First-principles data

crystal & space group & system & measured & method & remark & result \\
\hline
U₂RhC₂ & #139 & point defect Si_{C}, 1/10 substitution & - & DFT-PBEsol & - & substitution energy 1.96 eV \\
Fe₃GaSn₂ & #191 & neutral point defect Ga_{Fe}, relative to the pure elements, supercell of 36 atoms & - & MACE-MPA-0 (machine-learned potential) & - & energy of formation 0.33 eV \\
Sr3ScRhO6 & R-3c & Pd substituting for Rh, 1 in 4 & - & DFT-r2SCAN & - & a-axis length 9.694 angstrom; cell length c 11.07 angstrom; ⟨d⟩ from the doped site to its 6 NNs 2.112 angstrom; volume change per atom 0.561 % \\
double perovskite Ca₂CoTeO₆ & - & - & - & DFT-HSE06 & - & formation enthalpy -2.09 eV atom⁻¹ \\
Nb2AlC MAX phase & P63/mmc & Au substituting for Nb, 1 in 16 & - & DFT-PBEsol & - & substitution energy 3.10 eV \\
Y₃Ir₂AgIn₃ & #189 & - & - & optB88-vdW & doubtful & DOS within ~0.2 eV of E_F 0.612 states/eV per atom \\
SrPd₄Ag & #216 & point defect Ca_{Sr}, 1/4 substitution & - & DFT-r2SCAN & - & a-axis length 7.591 angstrom; ⟨d⟩ from the doped site to its 16 NNs 3.146 angstrom; volume change per atom -1.085 % \\
FeSeS & #198 & neutral point defect Va_{Se}, relative to the pure elements, supercell of 24 atoms & - & DFT-r2SCAN & - & energy of formation 3.13 eV \\
NiCu₂Al₂ & - & thin (010)-oriented layer, ~7 Å thick ({001} of the parent tetragonal lattice), outermost Al replaced by In & - & DFT-r2SCAN & - & computed VBM–CBM gap 0.00 eV \\
TaMoN2 & P-6m2 & (11-20) surface, 5.7 Å film & - & DFT-PBEsol & - & DOS within ~0.2 eV of E_F 0.470 states/eV per atom \\
(010)-oriented Bi₂AsS₂ surface & #12 & 4.0 Å slab & - & DFT-HSE06 & - & ionization potential 5.32 eV \\
(100)-oriented YIr₂P₂ surface & #129 & 4.1 Å slab & - & DFT-HSE06 & - & DOS within ~0.2 eV of E_F 0.502 states/eV per atom \\
Cu₂CdSnTe₄ & #121 & point defect As_{Cd}, 1/4 substitution & - & DFT-PBEsol & - & substitution energy 1.76 eV \\
CaLa5 & P4/mmm & (110) surface, 5.1 Å film & - & r²SCAN+SOC & - & DOS within ~0.2 eV of E_F 1.637 states/eV per atom \\
Ta₈Pt & #139 & - & - & DFT-PBEsol & without LO-TO splitting & ω_max(Γ) 184 cm-1 \\
(110)-oriented Rh₈In surface & #139 & 11.5 Å slab & - & DFT-r2SCAN & - & computed VBM–CBM gap 0.00 eV \\
ilmenite-type ZnSnO3 & R-3 & Se substituting for Zn, 1 in 8 & undoped ZnSnO3 (R-3): band gap = 3.7 eV (powder, optical absorption) & r²SCAN0 & doubtful & computed max. energy gap near E_F 2.691 eV \\
HfTiSi & - & thin (101)-oriented layer, slab thickness of about 10 Å, indexed in the ordered cell, Ti atoms nearest the surface replaced with Ta & - & DFT-PBEsol & - & DOS within ~0.2 eV of E_F 0.994 states/eV per atom \\
MnFe₃ & #139 & - & - & BEEF-vdW & doubtful: it includes the strain energy of another functional's geometry & formation enthalpy 0.11 eV atom⁻¹ \\
Te2SeO7 & Pmn21 & sheet, 2 layers & - & r²SCAN+D3(BJ) & - & ionization potential 8.41 eV \\
Sc₂GeSe₄ & #141 & point defect Al_{Ge}, 1/4 substitution & - & DFT-PBEsol & - & substitution energy -1.01 eV \\
chromium aluminium carbide (Cr₂AlC) & #160 & (112̄0) face, 7.0 Å slab & bulk Cr2AlC (MAX phase): band gap = 0 eV (metallic, no gap) & HISS & - & computed VBM–CBM gap 0.00 eV \\
(101)-oriented La₂Ni₂Ag surface & #127 & 6.8 Å slab & - & DFT-r2SCAN & - & DOS within ~0.2 eV of E_F 0.764 states/eV per atom \\
MgPd₅Te & #123 & - & - & r²SCAN+SOC & - & DOS within ~0.4 eV of E_F 0.290 states/eV per atom \\